DFT results

| Compound | Space group | Case | Functional | Remark | Result | experiment |
|---|---|---|---|---|---|---|
| RuSn2 | I4/mcm | - | PBEsol | - | volumetric mass density 9.768 g/cc; average nearest-neighbour interatomic distance 2.774 angstrom; lattice parameter a 6.351 angstrom; lattice parameter c 5.706 angstrom; average Ru-site bond length (10 nearest neighbors) 2.790 angstrom | a = 6.389, c = 5.693 Å (diffraction) |
| cobalt monoaluminide | Pm-3m | lattice parameters set to IrAl values | PBE | - | electronic density of states near the Fermi level (within about 0.2 eV) 0.629 states/eV per atom; mean Fermi velocity ⟨v$_{F}$⟩ 2.584 10⁵ m/s; polycrystalline shear modulus in the Voigt-Reuss-Hill approximation 64.40 GPa; Young's modulus (Voigt–Reuss–Hill average) 154.2 GPa; C$_{11}$ 138.4 GPa; C$_{44}$ 88.23 GPa | unstrained CoAl (B2, Pm-3m): Young's modulus = 300 GPa (250 K) |
| B$_{2}$NP | R3m | under biaxial strain of +2% in the (0001) plane, other dimensions fixed | B3LYP | - | computed E$_{g}$^dir 2.818 eV | - |
| scandium orthoaluminate | R3c | - | LAK | - | hole effective mass m$_{h}$* harmonically averaged over directions 1.143 m₀ | - |
| rutile magnesium difluoride | P4$_{2}$/mnm | starting from orthorhombic Pnnm | LDA | without LO-TO splitting | highest Γ-point phonon frequency 532 1/cm | highest zone-centre phonon = 511.2 cm⁻¹ (rutile, single crystal, 300 K, Raman spectroscopy) |
| Co$_{2}$FeAl$_{3}$O$_{8}$ | R-3m | - | PBE+U | - | maximum site-projected spin moment 4.260 Bohr magnetons | - |
| InGa3Al2N6 | P3m1 | - | LDA | doubtful: it includes the strain energy of another functional's geometry | ΔE$_{f}$ -0.90 eV atom⁻¹ | - |
| Ge$_{3}$Hf$_{3}$N$_{8}$ | P-6 | under biaxial strain of -3% in the (0001) plane, other dimensions fixed | r2SCAN | - | electron effective mass 0.33 m₀ | - |
| YScGa4N6 | Cm | -2.4% biaxial strain in the (001) plane | GLLB-SC | - | computed E$_{g}$^dir 4.658 eV | - |
| RbCa$_{4}$AsO$_{3}$ | P-6m2 | uniaxially strained by +1.6% along [0001] | PBE | - | strain energy 0.708 meV/atom; σ (uniaxial, tension positive) 0.672 GPa | - |
| ordered W$_{0.4}$Mo$_{0.6}$N | P-6m2 | +0.8% biaxial strain parallel to (0001) | PET-MAD-S 1.6 (machine-learned potential) | - | strain energy 1.936 meV/atom; average in-plane stress (tensile positive) 3.792 GPa | - |
| zinc monoselenide | P6$_{3}$/mmc | - | PBEsol | - | ΔE$_{f}$ -0.43 eV atom⁻¹ | ZnSe (F-43m): formation enthalpy = -163 kJ/mol |
| AsSbSTe2 | - | sheet | PBE+SOC | doubtful | EA 4.84 eV | - |
| ordered Ge$_{0.5}$Sn$_{0.5}$I$_{2}$ | - | nanosheet | r2SCAN | - | IP 6.01 eV | - |
| ScAlPAs | Pmm2 | - | PBE | - | average volume per atom 24.8 Å³ per atom | - |
| marcasite-type ruthenium diarsenide | Pnnm | uniaxially strained by +0.75% along [010] | SevenNet-l3i5 (machine-learned potential) | - | lowest zone-centre optic mode frequency (negative when imaginary) 85.18 1/cm | - |
| defect chalcopyrite cadmium aluminum sulfide | I-4 | under 4 GPa pressure | PBEsol | - | electron effective mass 0.36 m₀ | - |
| In$_{3}$GaN$_{3}$As | P3m1 | - | PBEsol | - | lattice parameter a 3.570 angstrom; lattice parameter c 12.30 angstrom; volumetric mass density 6.496 g/cc; average nearest-neighbour interatomic distance 2.186 angstrom; min. N–1NN distance 2.112 angstrom; maximum first-shell bond length around nitrogen 2.203 angstrom | - |
| MnTiCl$_{6}$ | - | nanosheet | HSEsol | - | maximum site-projected spin moment 4.517 Bohr magnetons | - |
| Pd3Ag3Sn2 | Pmm2 | -0.8% biaxial strain in the (100) plane | PBEsol | - | computed E$_{gap}$ 0.00 eV | - |
| Sn$_{2}$GeSiO$_{8}$ | Cmm2 | - | PBEsol | - | hole effective mass m$_{h}$* harmonically averaged over directions 1.472 m₀ | - |
| C | Fmmm | +3% shear strain between [010] and [001] | rVV10 | - | strain energy -0.054 meV/atom; shear component of the stress tensor -0.069 GPa | - |
| CeOTe | F-43m | - | SevenNet-0 (machine-learned potential) | - | ΔE$_{f}$ -1.31 eV atom⁻¹ | - |
| D019 Ti$_{3}$Ga | - | - | revPBE | doubtful | electronic density of states near the Fermi level (within about 0.2 eV) 0.741 states/eV per atom | - |